First-principles data

[LDA] ScBi2SbTe6 [Cm], neutral Te vacancy (site 2 of 6), 30-atom cell: calculated HOMO-LUMO gap = 0.193 eV
[PBEsol] Al3Ga4Sb7 [R3m], neutral antimony monovacancy (VSb) (site 3 of 7), 42-atom supercell: calculated HOMO-LUMO gap = 0.000 eV
[LDA] GeSb2SeTe3 [R3m], phosphorus dopant on a selenium site (PSe), 1 in every 4, with -1.5% equibiaxial strain parallel to (0001) in the ordered crystal's frame: calculated HOMO-LUMO gap = 0.000 eV
[PBE+D3(BJ)] ordered MoS0.5SeTe0.5 [P3m1], antimony dopant on a molybdenum site (SbMo) (next to 3 S and 3 Te), 25% Sb-doped: calculated HOMO-LUMO gap = 0.000 eV
[PBE] Si [Ia-3], neutral N interstitial, 32-atom cell: calculated HOMO-LUMO gap = 0.000 eV
[PBEsol] TiAu2MgGe2 [R3m], antimony dopant on a germanium site (SbGe) (4-fold site), 12.5% Sb-doped: calculated HOMO-LUMO gap = 0.000 eV
[HSE06] ilmenite NiTiO3 [R-3], Fe substituting for Ni, 25% Fe (remark: not the ground state): calculated HOMO-LUMO gap = 1.981 eV, total spin magnetic moment of the cell = 10 μB, maximum spin magnetic moment on a single atom = 3.673 μB
[PBE] rocksalt ScN, zirconium dopant on a scandium site (ZrSc), substitution level 1/16: calculated HOMO-LUMO gap = 0.000 eV
[PBEsol] Mn3Cd2Te5 [Cm], bismuth dopant on a manganese site (BiMn) (site 3 of 3), substitution level 1/9 (remark: not the ground state): calculated HOMO-LUMO gap = 0.028 eV
[r²SCAN+rVV10] SbBN2 [P-3m1], oxygen dopant on a nitrogen site (ON) (next to 3 Sb), substitution level 1/16: calculated HOMO-LUMO gap = 0.000 eV
[r2SCAN] ordered In0.5Al0.5Sb0.25P0.25As0.5 [Pm], magnesium dopant on an indium site (MgIn) (next to 1 As, 1 P and 2 Sb), 25% Mg-doped: calculated HOMO-LUMO gap = 0.000 eV
[HSE06@PBE] InTlP2S7 [C2], germanium dopant on a phosphorus site (GeP), 25% Ge-doped: calculated HOMO-LUMO gap = 1.430 eV, total spin magnetic moment of the cell = 1 μB, maximum spin magnetic moment on a single atom = 0.253 μB
[revPBE] In3As2Sb [I-4m2], tellurium dopant on an antimony site (TeSb), substitution level 1/5: calculated HOMO-LUMO gap = 0.000 eV
[r2SCAN] InGa2Sb3 [I-4m2], neutral Ga vacancy, 30-atom cell: calculated HOMO-LUMO gap = 0.000 eV
[HSE06] Ba2NaAgCu2O4 [P-1], Pd substituting for Cu (6-fold site), 1 in 6: calculated HOMO-LUMO gap = 1.605 eV, total spin magnetic moment of the cell = 1 μB, maximum spin magnetic moment on a single atom = 0.579 μB
[PBE] ordered In0.6Ga0.4P0.8As0.2 [Cm]: calculated HOMO-LUMO gap = 0.000 eV
[PW91] Si4CGe3 [Pm], neutral carbon monovacancy (VC) (site 2 of 2), 32-atom supercell: calculated HOMO-LUMO gap = 0.000 eV
[LDA] MgSnN2 [R3m], neutral Mg-on-Sn antisite, 64-atom cell: calculated HOMO-LUMO gap = 0.000 eV
[PBE0] CuLi2O2 [Immm]: calculated HOMO-LUMO gap = 3.694 eV, maximum spin magnetic moment on a single atom = 0.667 μB; vs expt.: ordered moment 0.96 μB (orthorhombic Immm, for Cu, powder neutron diffraction)
[HSE06] RuTaSb [F-43m], neutral interstitial tantalum (Ta_i), 24-atom supercell (remark: doubtful: the moment doesn't fit the electron count, so bands are partly filled on this k-mesh): calculated HOMO-LUMO gap = 0.000 eV, total spin magnetic moment of the cell = 1.75 μB, maximum spin magnetic moment on a single atom = 0.607 μB
[LDA] Pb2MgS2Se [C2/m], aluminum dopant on a magnesium site (AlMg), substitution level 1/5: calculated HOMO-LUMO gap = 0.000 eV
[HSEsol] Nb2TaK3O9 [Cm], nitrogen dopant on an oxygen site (NO) (site 6 of 6), 11.1% N-doped: calculated HOMO-LUMO gap = 0.000 eV, total spin magnetic moment of the cell = 1 μB, maximum spin magnetic moment on a single atom = 0.593 μB
[HSE06] K2MgH4 [I4/mmm], Eu substituting for K, under +3.6% of biaxial strain in the (001) plane, 1 in 18: calculated HOMO-LUMO gap = 0.000 eV
[PBEsol] ordered PbS0.6Se0.4 [C2/m]: calculated HOMO-LUMO gap = 0.173 eV, calculated largest spacing between adjacent energy levels near the Fermi level = 0.307 eV
[PBE+D4] pilsenite (Bi4Te3) [R-3m], phosphorus dopant on a tellurium site (PTe) (6-fold site), 8.33% P-doped: calculated HOMO-LUMO gap = 0.000 eV
[HSE06] alpha-CdSO4, nitrogen dopant on an oxygen site (NO) (site 3 of 3), substitution level 1/16: calculated HOMO-LUMO gap = 2.612 eV, total spin magnetic moment of the cell = 1 μB, maximum spin magnetic moment on a single atom = 0.504 μB
[AM05] GeSc2SeTe3 [Imm2]: calculated HOMO-LUMO gap = 0.122 eV
[WC] CsSbO3 [Pm-3m], Sn substituting for Sb, 1 in 8: calculated HOMO-LUMO gap = 0.000 eV
[PBE] SnSi6Ge7 [Cm]: calculated HOMO-LUMO gap = 0.000 eV
[PBE] ordered InP0.4As0.6 [Cm], neutral arsenic-on-phosphorus antisite (AsP) (site 1 of 2), 30-atom supercell: calculated HOMO-LUMO gap = 0.000 eV
[HSEsol] spinel Cr2MnO4, neutral chromium-on-manganese antisite (CrMn), 28-atom supercell: calculated HOMO-LUMO gap = 2.373 eV, total spin magnetic moment of the cell = 5 μB, maximum spin magnetic moment on a single atom = 4.475 μB
[r²SCAN+rVV10] ordered WS1.75Se0.25 [P3m1], neutral tungsten monovacancy (VW) (site 4 of 4), 48-atom supercell (remark: doubtful: the moment doesn't fit the electron count, so bands are partly filled on this k-mesh): calculated HOMO-LUMO gap = 0.000 eV